Computed values

Zn2Sn2Sb3P (C2), (111) surface by r²SCAN => surface formation energy 0.54 J m-2
Ga3O3N (Imm2) by r²SCAN => modulus of rigidity 103 GPa, Young modulus 266 GPa
C2CaFeO6 (P-1) by r²SCAN+U => B_0 100 GPa
Ba2ZnTeO6 (Fm-3m) by PBEsol => B_0 131 GPa [measured: Ba2ZnTeO6 (12-layer polytype, R-3m): bulk modulus 108 GPa (powder, synchrotron X-ray diffraction in a diamond anvil cell with neon)]
SrGa2O(BO3)2 (R-3c) by HSE06 => magnetization M 0.00 μB per atom
BiCsS4Si (P21/c) by r²SCAN => conduction-band density of states effective mass 3.51 m_e, hole DOS mass 9.11 m_e, closest approach in energy of the next band to the lowest conduction band in the vicinity of the CBM 0.00 eV, smallest principal value of the conduction-band effective mass tensor 0.72 m_e, effective electron mass m_n* in the direction of largest mass 17.35 m_e, energy separation between the CBM and the opposite-spin conduction band edge 0.00 eV
CaAg2Ga (Pnma) by r²SCAN => mean atomic volume 20.7 Å^3/atom
ZnSnBiAs (R3m), (11-26) surface by RPBE => surface formation energy 0.22 J m-2
rock-salt OSr (Fm-3m), (100)-oriented surface by DD-RSH-CAM, as a correction to r²SCAN+rVV10 => DD-RSH-CAM ionization potential 5.43 eV, electron affinity (EA) from the DD-RSH-CAM hybrid functional -0.96 eV [measured: OSr (Fm-3m): electron affinity 1 eV]
BiBrCdSe2 (Pnma), (101)-oriented surface by HSE06, as a correction to r²SCAN+rVV10 => ionization energy (HSE06) 6.49 eV, depth of the HSE06 conduction band minimum below the vacuum level 4.29 eV
Co4FePr (P-6m2) by r²SCAN => modulus of rigidity 47 GPa, Young modulus 126 GPa
In32BP31 (P-43m) by r²SCANh => ΔH_f -0.34 eV per atom
Gd2O2Te (I4/mmm) by r²SCAN => ΔH_f -3.19 eV per atom
Nb2O14Ti5 (Cmmm), neutral vacancy on the O sublattice (V_O), O-rich by r²SCAN => E_form 5.55 eV
IrNbO6Sr2 (C2/m) by r²SCAN => elongation of the equilibrium crystal shape 1.06, Wulff shape flatness 1.06, fractional area of the dominant set of symmetry-equivalent faces on the Wulff polyhedron 21 %, area-averaged γ of the equilibrium crystal shape (ECS) 1.49 J m-2, formation energy ΔE_f for a 5 nm crystallite -2.470 eV per atom, sphericity of the Wulff shape 0.96
AsCuGa2Te2 (I-4m2), (001)-oriented surface by r²SCAN (remark: may be polar) => surface formation energy 0.99 J m-2
CuN2Sr2 (I4/mmm) by r²SCAN+rVV10 => elongation of the equilibrium crystal shape 1.18, Wulff shape flatness 1, fractional area of the dominant set of symmetry-equivalent faces on the Wulff polyhedron 63 %, area-averaged γ of the equilibrium crystal shape (ECS) 0.80 J m-2, formation energy ΔE_f for a 5 nm crystallite -0.484 eV per atom
O3PdSe (C2/m) by r²SCAN+rVV10 => ΔH_f -0.70 eV per atom
Pb2Rb2Se3 (P21/c), (001)-oriented surface, slab: large by the study of adsorption in HSE06+D4 (starting from r²SCAN+rVV10's structures) => energy of adsorption of hydrogen from D4-corrected HSE06 0.96 eV
AlAs4In3 (P-43m) by r²SCAN+rVV10 => ρ_calc 5.23 g cm⁻³, formation energy with respect to competing phases 8 meV atom⁻¹, cohesive energy 3.41 eV per atom
AgTeY2 (Cmcm) by r²SCAN+rVV10 => ρ_calc 6.39 g cm⁻³, formation energy with respect to competing phases 21 meV atom⁻¹, cohesive energy 4.52 eV per atom, density of states at the Fermi level 0.57 per eV per atom
Ba4O9Ta2 (P321) by the study of doping limits (r²SCAN, against HSE06's band edges) => p-type pinning level E_pin − E_VBM 1.25 eV, n-type pinning energy below the CBM 0.25 eV
Au2Bi2Ca3 (Immm) by HSE06 with spin-orbit coupling => HSE06 band gap reduction due to spin-orbit coupling 0.00 eV
HfTa2Si6 (C222), (010) surface by r²SCAN => surface formation energy 2.19 J m-2